Q: What does PBEsol give for a nanosheet of YInTe$_2$Cl$_2$ (+2.4% in-plane biaxial strain) (remark: doubtful)?
A: The E$_{vac}$ − E$_{CBM}$ is 4.07 eV.

Task: estimate the r²SCAN result for MnRuP$_2$ (space group #11) (biaxially strained by -4.5% in the (100) plane).
Answer: N(E) within ~0.2 eV of E$_F$ 0.264 states/eV per atom

Q: What does revTPSS give for Co$_6$TaGeSi (space group #174) (ferromagnetic)?
A: The N(E) within ~0.2 eV of E$_F$ is 1.047 states/eV per atom, the spin polarisation in the vicinity of the Fermi level is -42.10 % and the maximum atom-resolved spin moment is 0.725 Bohr magnetons.

Q: What does PBEsol give for ordered Ge$_{0.75}$Si$_{0.25}$O$_2$ (space group #148) (biaxially strained by +2.4% in the (0001) plane)?
A: The ε$_{zz}$ (z normal to the (0001) plane) is -1.338 %.

Task: estimate the PET-OMAD-S (machine-learned potential) result for Li$_2$InGa$_2$As (space group #156).
Answer: C$_{44}$ 17.08 GPa

Q: What does PBEsol give for Ta2NbN3 (space group R32) (-0.8% biaxial strain in the (10-10) plane)?
A: The E$_{strain}$ is 3.530 meV atom⁻¹ and the mean in-plane normal stress in the tension-positive convention is -6.626 GPa.

Q: What does PBEsol give for Al$_2$SnO$_5$ (space group #63)?
A: The ΔH$_f$ is -2.51 eV per atom.

Q: What does PET-OMat-S (machine-learned potential) give for ordered In$_{0.5}$Al$_{0.5}$N (space group #156) (uniaxial [1$\bar{1}$00] strain of +2.25%, laterally clamped)?
A: The E$_{strain}$ is 5.207 meV atom⁻¹ and the σ$_{uniaxial}$ (tensile > 0) is 5.535 GPa.

Q: What does WC give for a nanosheet of ordered Sn$_{0.5}$Ge$_{0.5}$S$_2$ (+2% in-plane uniaxial strain perpendicular to the shortest lattice vector, other dimensions fixed)?
A: The ionization potential is 6.90 eV.

Q: What does PBEsol give for Fe$_7$Pt$_8$Ni (space group #65)?
A: The a-axis length is 10.75 Å, the lattice parameter b is 14.80 Å, the length of lattice vector c is 2.683 Å, the calculated density is 15.65 g/cm³ and the average nearest-neighbor distance is 2.646 Å.

Task: estimate the PBE result for ZnSn$_2$CuO$_4$ (space group #99).
Answer: magnetic moment per atom 0.03 μ_B/atom

Task: estimate the LDA result for Mg4SSeTe2 (space group P4mm) (remark: doubtful: it includes the strain energy of another functional's geometry).
Answer: energy relative to the ordered P4/mmm structure -33.12 meV atom⁻¹

Task: estimate the PBEsol result for ordered InGa$_{0.5}$Al$_{0.5}$S$_3$ (space group #187).
Answer: harmonic mean of the directional hole effective masses 0.799 m_0

Task: estimate the PBE result for Li$_2$MnMo$_3$O$_8$ (space group #186).
Answer: calculated density 5.287 g/cm³, average nearest-neighbor distance 1.947 Å, a-axis length 5.811 Å, length of lattice vector c 10.41 Å and average distance from the Mo site to its 6 nearest neighbors 2.051 Å

Task: estimate the MACE-MPA-0 (machine-learned potential) result for MgAlGaO$_4$ (space group #74).
Answer: volume 10.2 Å³/atom

Task: estimate the revPBE result for FeCo2Ni (space group P4mm).
Answer: N(E) within ~0.2 eV of E$_F$ 0.834 states/eV per atom, Fermi velocity averaged over the Fermi surface 3.351 10⁵ m/s, spin polarisation in the vicinity of the Fermi level -60.41 % and maximum atom-resolved spin moment 2.642 Bohr magnetons

Q: What does r²SCAN give for HVO$_2$ (space group #63)?
A: The volume is 8.6 Å³/atom.

Q: What does rVV10 give for ordered ZrSe$_{0.5}$Te$_{1.5}$ (space group #156)?
A: The volume is 30.3 Å³/atom.

Q: What does optB88-vdW give for Sn$_2$TiTaO$_6$ (space group #25) (biaxially strained by +2% in the (001) plane)?
A: The volume is 13.5 Å³/atom.

Task: estimate the PBEsol result for ordered In$_{0.25}$Al$_{0.75}$As (space group #6).
Answer: volume 24.1 Å³/atom

Task: estimate the PBEsol result for CoPtPdNi (space group #6).
Answer: magnetic moment per atom 0.82 μ_B/atom

Q: What does optB88-vdW give for defect chalcopyrite zinc selenogallate?
A: The volume is 25.3 Å³/atom.

Task: estimate the rev-vdW-DF2 result for Sr2Rb2Cl3I3 (space group Pmmm, no. 47).
Answer: lowest optical-branch frequency at the BZ center (negative for an imaginary mode) -42.66 1/cm

Q: What does PBE give for pyrochlore yttrium digermanate?
A: The calculated density is 5.747 g/cm³, the average nearest-neighbor distance is 2.000 Å, the a-axis length is 10.02 Å and the average distance from the Y site to its 2 nearest neighbors is 2.169 Å.

Task: estimate the GLLB-SC result for Ca$_2$PbSnO$_6$ (space group #87) (under an applied pressure of 6 GPa).
Answer: calculated direct band gap 2.730 eV

Task: estimate the WC result for CaCu5-type YCo$_5$.
Answer: magnetic moment per atom 1.16 μ_B/atom
In the lab, it shows a saturation moment per atom of 1.388 μB.

Task: estimate the PBE result for Co$_3$Sn$_2$S$_2$ (space group #166) (biaxially strained by -0.5% in the (0001) plane).
Answer: magnetic moment per atom 0.14 μ_B/atom
In the lab, unstrained Co3Sn2S2 (shandite, R-3m) shows a saturation moment per atom of 0.12 μB (single crystal, 5 K, VSM hysteresis loop with fit).

Task: estimate the PET-OMAD-S (machine-learned potential) result for 4H-carborundum (initial symmetry P63mc, configuration 1).
Answer: volume 10.4 Å³/atom
When SiC (R3m) is measured, the volume is 10.34 Å³/atom (diffraction).

Task: estimate the PBEsol result for ordered Ge$_{0.5}$Si$_2$Sn$_{0.5}$C$_2$ (space group #44) (biaxially strained by -1.5% in the (001) plane).
Answer: volume 12.8 Å³/atom

Q: What does PBE give for ordered Sc$_{0.5}$In$_{0.25}$Ga$_{0.25}$N (space group #25) (biaxially strained by -0.5% in the (001) plane)?
A: The a-axis length is 3.191 Å, the lattice parameter b is 4.532 Å, the length of lattice vector c is 6.338 Å, the calculated density is 5.987 g/cm³, the average nearest-neighbor distance is 2.210 Å and the distance from gallium to the closest atom in its first coordination shell is 2.181 Å.

Q: What does MACE-MPA-0+D3(BJ) (machine-learned potential) give for MgZn$_5$O$_6$ (space group #8) (+1.2% axial strain in the [100] direction)?
A: The E$_{strain}$ is 0.623 meV atom⁻¹ and the σ$_{uniaxial}$ (tensile > 0) is 1.379 GPa.

Q: What does optB88-vdW give for ScTlS$_2$ (space group #194) (sheared by +5.4% between the [0001] and [1$\bar{1}$00] axes)?
A: The calculated direct band gap is 1.620 eV.